First-principles data

(010)-oriented yttrium(III) oxide surface [Pccn], 12.1 Å film | PBEsol | theoretical band gap Eg 2.25 eV [expt.: bulk Y2O3 (Ia-3): band gap 5.6 eV (approximate)]
ZnAl2O4 spinel [Fd-3m] | LDA | theoretical band gap Eg 4.26 eV
cesium lithium lanthanum chloride [I4/mmm] | HSE06@PBE (remark: doubtful: the result may have an error that comes from the set-up or the analysis) | theoretical band gap Eg 8.28 eV
(101)-oriented fct CoPt surface, 13.1 Å film | PBE | theoretical band gap Eg 0.00 eV [expt.: bulk CoPt (phase not stated): band gap 0 eV (metallic, no gap)]
(11-20)-oriented Al3As2Sb surface [P3m1], 8.3 Å film | HSE06@PBE | theoretical band gap Eg 1.53 eV
ordered CdTe0.75S0.25 [P-43m] | HSE06@PBE | theoretical band gap Eg 1.34 eV
gold, (311) film, about 12 Å thick, with Co for the outermost Au | PBE | theoretical band gap Eg 0.00 eV
alpha-quartz silicon dioxide | HSE06 | theoretical band gap Eg 7.67 eV [expt.: band gap 8.9 eV (α-quartz)]
B2CSe [R3m], sheet, 1 layer | HSE06@PBE | theoretical band gap Eg 1.46 eV
HfSSe [Cm] | r2SCAN | theoretical band gap Eg 0.81 eV
ordered GaSe0.5S0.5 [R3m], sheet, 1 layer | HSE06@PBE | theoretical band gap Eg 3.09 eV
(100)-oriented ordered InSe0.5S0.5 surface [Pmn2_1], 6.1 Å film | HSE06@PBE | theoretical band gap Eg 1.28 eV
ZnTe [P63mc], (10-10) surface, 11.1 Å film | HSE06@PBE | theoretical band gap Eg 2.17 eV [expt.: bulk ZnTe (zincblende, F-43m): band gap 2.3 eV]
VNi3Te8 [C2/m] | r2SCAN+rVV10 | theoretical band gap Eg 0.00 eV
MoSSe [P6_3mc], sheet, 2 layers | HSE06@PBE | theoretical band gap Eg 1.38 eV [expt.: MoSSe (P3m1): optical gap 1.68 eV (film, 1 layer, photoluminescence)]
Cs3CuAu2Zr3N6 [C222] | PBE (remark: doubtful: the gap is so narrow that the bands may be crossed or inverted) | theoretical band gap Eg 0.05 eV
calcium acetylide [Cmcm] | PBE | theoretical band gap Eg 0.00 eV
Au2WS4 [P-42m], sheet, 3 layers | LDA | theoretical band gap Eg 0.74 eV
Na3SbSe2S2 [Fmm2] | GW (G₀W₀@PBEsol) | theoretical band gap Eg 2.66 eV
CoC2N2S2 [C2/m] | r2SCAN+rVV10 | theoretical band gap Eg 0.00 eV [expt.: band gap 3.2 eV (powder, diffuse reflectance)]
(111)-oriented AgSn2 surface [Fm-3m], 11.8 Å film | PBE | theoretical band gap Eg 0.00 eV
LaTi2TaO8 [I-4m2] | PW91 | theoretical band gap Eg 2.51 eV
(110)-oriented CaC2-type strontium dicarbide surface, 11.6 Å film | r2SCAN | theoretical band gap Eg 2.05 eV
Li3Bi [Immm] | GW (G₀W₀@PBE) | theoretical band gap Eg 0.77 eV [expt.: Li3Bi (Fm-3m): band gap 0.7 eV (thermal gap)]
ordered HfS1.25Se0.75 [Cm], sheet, 1 layer | rev-vdW-DF2 | theoretical band gap Eg 0.79 eV
(11-20)-oriented GaAlNAs surface [R3m], 5.4 Å film | PBEsol | theoretical band gap Eg 0.29 eV
(110)-oriented chalcopyrite copper gallium selenide surface, 8.0 Å film | HSE06 | theoretical band gap Eg 2.00 eV [expt.: bulk CuGaSe2 (chalcopyrite, I-42d): band gap 1.68 eV]
IrTe2 [C2/m], (010) surface, 6.0 Å film | r2SCAN | theoretical band gap Eg 0.00 eV [expt.: bulk IrTe2 (C2/m): band gap 0 eV (a metal, no gap)]
(11-20)-oriented AlBN2 surface [P3m1], 8.6 Å film | HSE06@PBE | theoretical band gap Eg 3.91 eV
(10-10)-oriented hexagonal cadmium(II) selenide surface, 18.7 Å film | PBEsol | theoretical band gap Eg 0.92 eV [expt.: bulk CdSe (P63mc): band gap 1.73 eV (bulk)]
ordered Cd0.5Zn0.5Se [P-4m2] | HSE06@PBE | theoretical band gap Eg 1.71 eV [expt.: Cd0.5Zn0.5Se (alloy, F-43m): band gap 2.1 eV (experimental value quoted from Adachi's 2009 compilation)]
Cd2AsCl [R3m], (11-20) surface, 8.8 Å film | PBEsol | theoretical band gap Eg 0.84 eV